1. TiSiC2 in #115, under an applied pressure of 5 GPa: GGA-PBEsol volume 11.3 Å^3/atom
2. WVSi2C4 in #156: HSE volume 11.0 Å^3/atom
3. GeSb3 in R-3m: r²SCAN lowest zone-centre optic mode frequency (negative when imaginary) 47.32 1/cm
4. ReSSe in #216: WC formation energy from the elements -0.54 eV atom⁻¹
5. InSb2Te in P-1: HSE theoretical band-gap energy 0.00 eV
6. Ru3NbB in #221: HSE formation energy from the elements -0.42 eV atom⁻¹
7. Hg3Zn4S6Se in #160, under an applied pressure of 1 GPa: GGA-PBEsol volume 21.8 Å^3/atom
8. Al4Sr2BaO9 in #166: HLE17 effective mass of electrons 0.54 m₀
9. Al2InSc4N7 in #160: r²SCAN theoretical smallest direct gap 2.062 eV
10. GaTaSeCl4 in #5: DD-r²SCANH theoretical smallest direct gap 3.658 eV
11. delafossite InAgO2, uniaxially strained by -1% along [11-20]: GGA-PBEsol unit-cell parameter c 18.87 angstrom, density 7.288 g/cc, average nearest-neighbour interatomic distance 2.092 angstrom, shortest In–neighbor distance in the first coordination shell 2.168 angstrom, longest In bond length in the first coordination shell 2.178 angstrom, avg. transverse strain εT 0.260 % [experiment: unstrained InAgO2 (R-3m): a = 3.277, c = 18.878 Å (diffraction)]
12. CuScOS in #166: evGW0@r²SCAN theoretical smallest direct gap 2.603 eV
13. InB3N3P in #160: HSE12s effective mass of electrons 0.47 m₀
14. Zr3SnSSe7 in #156: r²SCAN+rVV10 effective mass of electrons 0.48 m₀
15. plattnerite (PbO2), uniaxially strained by -1.5% along [100]: B3LYP (remark: doubtful) theoretical smallest direct gap 0.184 eV
16. ordered Sn0.8Ge0.2Te in #79: GGA-PBEsol isotropic shear modulus μ (Hill approximation) 27.38 GPa, Young's modulus E in the Hill approximation 67.92 GPa, elastic constant C11 122.6 GPa, elastic constant C12 19.50 GPa, elastic constant C13 -0.39 GPa
17. AlPO2S2 in #1: GGA-PBEsol transverse acoustic velocity vT in polycrystalline form 2.961 km s⁻¹, elastic Debye temperature θD 364.7 K
18. NbTaAl2Se8 in #71: HSE volume 23.2 Å^3/atom
19. Ga2In5P3As4 in #160: PET-OMAD-S (machine-learned potential) bulk modulus K 61 GPa
20. HgZn2AgMg2 in #12, biaxially strained by +2.25% in the (001) plane: r²SCAN (remark: doubtful) strain energy per atom 8.596 meV per atom
21. cubic CdTe, biaxially strained by -1% in the (111) plane: PBEsol on HSE06 bands+SOC electron mobility averaged over all directions at 300 K 1228 cm²/(V s), average in-plane electron mobility at 300 K (strain plane) 1223 cm²/(V s), μe at 300 K (⊥ strained plane) 1238 cm²/(V s), directionally averaged hole mobility at 300 K 120.8 cm²/(V s), mean μp within the strained plane at T = 300 K 146.7 cm²/(V s), μp normal to the strained plane at 300 K 68.85 cm²/(V s) [experiment: unstrained CdTe (F-43m): electron mobility 1050 cm²/(V s) (295 K); unstrained CdTe (zinc blende, F-43m): hole mobility 100 cm²/(V s) (approximate)]
22. LaRu2GeP in I4mm: r²SCAN+D3(BJ)-ATM formation energy from the elements -0.99 eV atom⁻¹
23. Lu4Ir2AgAuC2 in I4/mmm: vdW-DF2 volume 19.7 Å^3/atom
24. chalcopyrite ZnGeAs2: HSE formation energy from the elements -0.24 eV atom⁻¹ [experiment: formation enthalpy -73.2 kJ/mol]